Q: What does optB88-vdW give for a (110)-oriented surface of zinc blende Si₀.₅Ge₀.₅ (H-terminated 11.8 Å slab)?
A: The calculated minimum direct energy gap is 1.228 eV.

Measurements on bulk LiNbO3 (R3c) find a smallest direct gap of 4.12 eV (optical absorption).
Task: estimate the HSE06@PBE result for a (11-20)-oriented surface of ferroelectric LN (10.3 Å thick film).
Answer: calculated minimum direct energy gap 5.119 eV

Q: What does PBEsol0 give for the (001) surface of HfTiO4 in P2/c (5.1 Å film)?
A: The calculated minimum direct energy gap is 5.199 eV.

Experiment gives bulk InGaO3 (β-Ga2O3 type, C2/m) a band gap of 3.3 eV (approximate).
Task: estimate the GGA-PBEsol result for a (100)-oriented surface of beta-InGaO₃ (12.7 Å thick film).
Answer: calculated minimum direct energy gap 1.876 eV

Experimentally, bulk TiO2 (anatase, I41/amd) has a smallest direct gap of 3.5 eV.
Q: What does GGA-PBEsol give for a (001)-oriented surface of orthorhombic titania in Pnma, #62 (18.1 Å thick film)?
A: The calculated minimum direct energy gap is 2.788 eV.

Q: What does LDA give for a (010)-oriented surface of monoclinic ordered MgSe₀.₇₅Te₀.₂₅ in Cm, #8 (4.3 Å thick film)?
A: The calculated minimum direct energy gap is 3.144 eV.

Q: What does GGA-PBEsol give for a (100)-oriented surface of orthorhombic ordered Ge₀.₂₅Si₀.₇₅ in Fmm2, #42 (H-terminated 5.8 Å slab)?
A: The calculated minimum direct energy gap is 1.829 eV.

In experiments on bulk MoTe2 (P63/mmc), the smallest direct gap is 1.03 eV (room-temperature photoluminescence).
Q: What does rev-vdW-DF2 give for a sheet of 2H-MoTe2 in P63/mmc (3 layers)?
A: The calculated minimum direct energy gap is 0.984 eV.

In the lab, bulk InGaS3 (P61) shows a band gap of 2.73 eV (imaging spectroscopic ellipsometry).
Q: What does r2SCAN+rVV10 give for a (100)-oriented surface of monoclinic InGaS₃ in C2/m, #12 (8.0 Å thick film)?
A: The calculated minimum direct energy gap is 2.141 eV.

Q: What does GGA-PBE give for trigonal Ca₂SbCl in P3m1, #156?
A: The calculated minimum direct energy gap is 1.494 eV.

When bulk InSe (rhombohedral, R3m) is measured, the smallest direct gap is 1.35 eV.
Task: estimate the HSE06@PBE result for an atomically thin sheet of monoclinic indium monoselenide in C2/m, #12 (4-layer stack).
Answer: calculated minimum direct energy gap 2.038 eV

Task: estimate the r2SCAN+rVV10 result for monoclinic Mo₃SSe₄Te in Cm, #8.
Answer: calculated minimum direct energy gap 1.332 eV

Measurements on Cu2HgI4 (I-42m) find a band gap of 1.96 eV (film, optical measurement).
Task: estimate the LDA result for a (101)-oriented surface of β-copper mercury iodide (16.7 Å thick film).
Answer: calculated minimum direct energy gap 0.715 eV

Task: estimate the HSE06 result for a (100)-oriented surface of orthorhombic Si₃Ge₂Sn in Imm2, #44 (H-terminated 8.1 Å slab).
Answer: calculated minimum direct energy gap 1.567 eV

Task: estimate the r2SCAN+D3(BJ) result for an atomically thin sheet of monoclinic ordered SnS₀.₅Se₁.₅ in Pm, #6 (3-layer stack).
Answer: calculated minimum direct energy gap 1.083 eV

When bulk LaLuO3 (perovskite, Pnma) is measured, the optical gap is 5.6 eV.
Task: estimate the GGA-PBE result for a (11-20)-oriented surface of trigonal lanthanum lutetium oxide in P3m1, #156 (5.6 Å thick film).
Answer: calculated minimum direct energy gap 2.910 eV

Q: What does HSE06 give for a (001)-oriented surface of cubic rubidium tetrahydroborate in F-43m, #216 (13.9 Å thick film)?
A: The calculated minimum direct energy gap is 6.735 eV.

Task: estimate the GGA-PBEsol result for a (010)-oriented surface of monoclinic HgP₄ in P2₁/c, #14 (10.4 Å thick film).
Answer: calculated minimum direct energy gap 0.488 eV

Q: What does rev-vdW-DF2 give for rhombohedral GeSb₂SeTe₃ in R3m, #160?
A: The calculated minimum direct energy gap is 0.448 eV.

Task: estimate the r²SCAN result for a (010)-oriented surface of orthorhombic K₂NaAlAs₂ in Ibam, #72 (15.1 Å thick film).
Answer: calculated minimum direct energy gap 1.386 eV

Task: estimate the HSE06 result for a (11-20)-oriented surface of trigonal Cd₂HgSeTe₂ in P3m1, #156 (6.7 Å thick film).
Answer: calculated minimum direct energy gap 1.938 eV

Experiment gives BiI3 (R-3) a smallest direct gap of 1.96 eV (single crystal, spectroscopic ellipsometry).
Q: What does LAK give for rhombohedral bismuth iodide?
A: The calculated minimum direct energy gap is 2.831 eV.

Task: estimate the PBE0@PBE result for a (11-20)-oriented surface of trigonal ordered Mg₀.₅Zn₀.₅Se in P3m1, #156 (6.1 Å thick film).
Answer: calculated minimum direct energy gap 4.198 eV

Q: What does LDA give for monoclinic ordered Sn₀.₅Ge₀.₅S in Cm, #8?
A: The calculated minimum direct energy gap is 0.270 eV.